Simulation summary

SnGe3Si8 [P3m1], Al substituting for Si (site 4 of 8), 1 in 24 by DFT-PBE → lattice constant a 3.994 Å, lattice constant c 19.59 Å, mean distance from the doped site to its 4 nearest neighbours 2.462 Å, change in volume per atom 0.610 %
Ba2IrO4 [I4/mmm] by DFT-r2SCAN → lattice constant a 4.011 Å, lattice constant c 13.35 Å; vs experiment: a = 4.03, c = 13.333 Å (K2NiF4-type layered perovskite, tetragonal)
GeSi3 [C2/m, No. 12] by DFT (LDA) → lattice constant a 12.79 Å, lattice constant b 3.863 Å, lattice constant c 6.683 Å, density 3.205 g/cm³, mean distance to the nearest neighbour 2.348 Å, β of the conventional cell 100.0 °
TiHfS4 [P2/m, No. 10] by PBE+D3(BJ) → lattice constant a 5.637 Å, lattice constant b 3.490 Å, lattice constant c 6.039 Å, density 4.956 g/cm³, mean distance to the nearest neighbour 2.449 Å, β of the conventional cell 90.05 °
Bi8TeSe3 [P3m1, No. 156], substitutional In impurity at the Bi site (site 6 of 8), 1-in-32 replacement by PBE+D3(BJ) → lattice constant a 4.208 Å, lattice constant c 24.20 Å, mean distance from the doped site to its 6 nearest neighbours 3.234 Å, change in volume per atom -0.330 %
CdMgTe2 [P3m1, No. 156] by DFT-PBEsol → lattice constant a 4.575 Å, lattice constant c 7.463 Å, density 4.810 g/cm³, mean distance to the nearest neighbour 2.796 Å, mean distance from Cd to its 4 nearest neighbours 2.813 Å
P2-type CoNaO2, substitutional Mn impurity at the Co site, 1-in-8 replacement by DFT-PBE → lattice constant a 2.932 Å, lattice constant c 10.51 Å, mean distance from the doped site to its 6 nearest neighbours 1.961 Å, change in volume per atom 0.842 %
C54 TiGe2 [Fddd, No. 70] by DFT-PBEsol → lattice constant a 5.002 Å, lattice constant b 8.525 Å, lattice constant c 8.727 Å, density 6.894 g/cm³, mean distance to the nearest neighbour 2.607 Å, shortest distance between two atoms 2.607 Å; vs experiment: a = 8.618, b = 5.037, c = 8.796 Å (powder XRD, on the paper's own axes), density = 6.69 g/cm³ (TiSi2 type, X-ray)
Mg2CaSb2 [P-3m1, No. 164] by DFT-PBEsol → lattice constant a 4.642 Å, lattice constant c 7.463 Å, density 3.960 g/cm³, mean distance to the nearest neighbour 2.920 Å, shortest distance between two atoms 2.843 Å; vs experiment: a = 4.649, c = 7.561 Å (polycrystal, powder X-ray diffraction), density = 3.95 g/cm³ (Al2CaSi2 type, direct density measurement)
bromargyrite (AgBr), substitutional Mg impurity at the Ag site, 1-in-16 replacement by DFT-PBEsol → lattice constant a 5.688 Å, mean distance from the doped site to its 6 nearest neighbours 2.708 Å, change in volume per atom 0.838 %
AlY2Si2 [Immm, No. 71], substitutional Ga impurity at the Si site, with 10% gallium by DFT-r2SCAN → lattice constant a 4.095 Å, lattice constant b 5.699 Å, lattice constant c 8.784 Å, mean distance from the doped site to its 3 nearest neighbours 2.558 Å, change in volume per atom 0.638 %
Nb3TiHf2N6 [P3m1, No. 156] by DFT-PBE → lattice constant a 3.032 Å, lattice constant c 16.42 Å
SiTiN2 [R-3m] by DFT-PBE → lattice constant a 2.779 Å, lattice constant c 15.55 Å, density 4.978 g/cm³, mean distance to the nearest neighbour 1.990 Å, shortest distance between two atoms 1.907 Å
Al5P2As3 [R3m, No. 160], substitutional Se impurity at the As site (site 1 of 3), 1-in-9 replacement by DFT-r2SCAN → lattice constant a 3.949 Å, lattice constant c 48.45 Å, mean distance from the doped site to its 4 nearest neighbours 2.531 Å, change in volume per atom -0.326 %
TiSiO4 [F-43m, No. 216], substitutional F impurity at the O site, with 25% fluorine by DFT-PBEsol → lattice constant a 8.109 Å, mean distance from the doped site to its 2 nearest neighbours 1.867 Å, change in volume per atom 7.674 %
CuCaO2 [P4/mmm, No. 123], substitutional Sr impurity at the Ca site, 1-in-8 replacement by DFT-PBEsol → lattice constant a 3.834 Å, lattice constant c 3.189 Å, mean distance from the doped site to its 8 nearest neighbours 2.559 Å, change in volume per atom 1.632 %
Zn5Mg3O8 [Cm, No. 8], substitutional Ga impurity at the Zn site (site 2 of 4), 1-in-10 replacement by DFT-r2SCAN → lattice constant a 10.36 Å, lattice constant b 6.521 Å, lattice constant c 5.641 Å, mean distance from the doped site to its 4 nearest neighbours 1.884 Å, change in volume per atom 0.867 %
AlOCl [Pmmn] by r2SCAN+D3(BJ) → lattice constant a 3.134 Å, lattice constant b 3.610 Å, lattice constant c 7.754 Å; vs experiment: a = 3.61, b = 3.62, c = 7.67 Å (diffraction, on the paper's own axes)
ThCr2Si2-type Rh2BaAs2, substitutional Al impurity at the As site, 1-in-10 replacement by DFT-r2SCAN → lattice constant a 4.079 Å, lattice constant c 12.92 Å, mean distance from the doped site to its 4 nearest neighbours 2.431 Å, change in volume per atom 0.446 %
HgCdSeTe [P3m1, No. 156], substitutional Cl impurity at the Se site, with 11.1% chlorine by DFT-PBEsol → lattice constant a 4.503 Å, lattice constant c 7.269 Å, mean distance from the doped site to its 4 nearest neighbours 2.950 Å, change in volume per atom 1.444 %
Sn3SiGe4 [Cm, No. 8], ε_biaxial = -0.5%, strain plane (11-20) in the ordered-cell basis by DFT-PBE → lattice constant a 7.342 Å, lattice constant b 4.297 Å, lattice constant c 14.11 Å
BN, Si substituting for B in a sheet, under +1.6% of biaxial strain in its plane, 1 in 16 by DFT-PBEsol → lattice constant a 2.544 Å, height between the outermost atoms 0.931 Å, mean distance from the doped site to its 3 nearest neighbours 1.716 Å, change in area per atom 0.000 %
orthorhombic NiGe by DFT-PBEsol → lattice constant a 5.307 Å, lattice constant b 3.452 Å, lattice constant c 5.728 Å, density 8.311 g/cm³, mean distance to the nearest neighbour 2.324 Å, shortest distance between two atoms 2.324 Å; vs experiment: a = 5.381, b = 3.428, c = 5.811 Å (diffraction, on the paper's own axes)
Ti8C5 [R-3m, No. 166], substitutional N impurity at the C site (site 2 of 3), 1-in-20 replacement by DFT-PBEsol → lattice constant a 6.065 Å, lattice constant c 14.72 Å, mean distance from the doped site to its 6 nearest neighbours 2.131 Å, change in volume per atom -0.356 %
Cu4AgRh3 [P3m1, No. 156], substitutional Mn impurity at the Cu site (next to 6 Cu and 6 Rh), with 25% manganese by DFT-PBEsol → lattice constant a 2.645 Å, lattice constant c 16.94 Å, mean distance from the doped site to its 12 nearest neighbours 2.568 Å, change in volume per atom -1.420 %
Pt2Si3 [P63/mmc] by DFT-PBE → lattice constant a 3.940 Å, lattice constant c 12.10 Å, density 9.685 g/cm³, mean distance to the nearest neighbour 2.478 Å, shortest distance between two atoms 2.433 Å; vs experiment: Pt2Si3 (P63/mmc): a = 3.841, c = 11.924 Å (film, X-ray diffraction)
AlGaN2 [P3m1, No. 156], substitutional In impurity at the Ga site (site 1 of 2), 1-in-8 replacement by DFT-PBEsol → lattice constant a 3.169 Å, lattice constant c 10.26 Å, mean distance from the doped site to its 4 nearest neighbours 2.087 Å, change in volume per atom 2.149 %
AlScAs2 [R-3m, No. 166], substitutional S impurity at the As site, with 12.5% sulfur by DFT-PBE → lattice constant a 3.779 Å, lattice constant c 18.92 Å, mean distance from the doped site to its 6 nearest neighbours 2.732 Å, change in volume per atom -1.016 %
Al4Se3S [P3m1, No. 156], at a (0001) biaxial strain of +3% by PBE+D3(BJ) → lattice constant a 3.794 Å, lattice constant c 15.86 Å
W2SeTe3 [P3m1], I substituting for Te (site 2 of 3), 1 in 12 by rev-vdW-DF2 → lattice constant a 3.477 Å, lattice constant c 13.84 Å, mean distance from the doped site to its 3 nearest neighbours 2.800 Å, change in volume per atom -0.088 %
CsCl-type ZnLa, substitutional Zr impurity at the La site, 1-in-16 replacement by DFT-PBE → lattice constant a 3.735 Å, mean distance from the doped site to its 8 nearest neighbours 3.005 Å, change in volume per atom -2.200 %
SnSi2 [P3m1, No. 156], substitutional Sb impurity at the Sn site (site 1 of 2), with 12.5% antimony by DFT-PBEsol → lattice constant a 4.126 Å, lattice constant c 9.977 Å, mean distance from the doped site to its 4 nearest neighbours 2.597 Å, change in volume per atom -0.082 %